TaPt2 intermetallic in Cmcm
functional: r²SCAN
lattice constant a: 8.447 Å
lattice constant b: 4.813 Å
lattice constant c: 4.770 Å
density: 19.56 g/cm³
mean distance to the nearest neighbour: 2.720 Å
mean distance from Pt to its 12 nearest neighbours: 2.861 Å
experimental value: a = 8.403, b = 4.785, c = 4.744 Å (diffraction, on the paper's own axes)

GaSe, sheet
functional: rev-vdW-DF2
calculated smallest direct gap: 1.878 eV

Cu4InSb in F-43m
functional: MACE-MPA-0 (machine-learned potential)
energy of formation: 0.05 eV per atom

V3Cr3Sn2 intermetallic in R32, superlattice period 1 + 1
functional: SevenNet-0 (machine-learned potential)
shear modulus (Hill average): 31.78 GPa
Young's modulus (Hill average): 89.40 GPa
highest zone-centre vibration of the computed cell: 248.6 cm⁻¹
Poisson's ratio (Hill average): 0.407
longitudinal speed of sound in a polycrystal: 5.058 km/s
transverse speed of sound in a polycrystal: 2.005 km/s

NbCo2Ga intermetallic in Fm-3m
functional: SCAN
energy of formation: -0.42 eV per atom

HfScGa4 intermetallic in Pmmm, superlattice period 1 + 1
functional: DFT-LDA
remark: doubtful: it includes the strain energy of another functional's geometry
energy of formation: -0.50 eV per atom

AsPSnZn in I2_12_12_1, superlattice period 1 + 1
functional: r²SCAN
mean electron mass: 0.06 electron masses

Mg2La3Sn intermetallic in Cmmm
functional: GGA-PBEsol
density of states within about 0.4 eV of the Fermi level: 0.929 states/eV per atom

CuAu-ordered copper indium disulfide
functional: GGA-PBEsol
elastic constant C44: 35.73 GPa
Poisson's ratio (Hill average): 0.345
longitudinal speed of sound in a polycrystal: 4.805 km/s
transverse speed of sound in a polycrystal: 2.338 km/s
elastic Debye temperature: 284.6 K
experimental value: CuInS2 (I-42d): Debye temperature = 264 K (bulk)

3R-AgO2Sc
functional: HSE
volume: 13.8 Å³ per atom

Zr8NiPtAlGa in P4, 2 + 2 superlattice
functional: HSE03
calculated band gap: 0.00 eV

GeLa2PTe2Y2 in Cmmm, superlattice period 3 + 3
functional: GGA-PBEsol
energy of formation: -1.34 eV per atom

PtGe2 in Fm-3m
functional: PET-OMAD-S (machine-learned potential)
volume: 18.0 Å³ per atom
experimental value: PtGe2 (Pnnm): volume = 17.39 Å³/atom (diffraction)

Bi2Po2S, 2D sheet
functional: r2SCAN+D3(BJ)
ionization potential: 5.09 eV

Sc2Ru3Co in R-3m
functional: HSE
volume: 15.7 Å³ per atom

copper silver scandium sulfide CuAgSc2S4 in I-4, superlattice period 1 + 1
functional: TASK
mean electron mass: 1.07 electron masses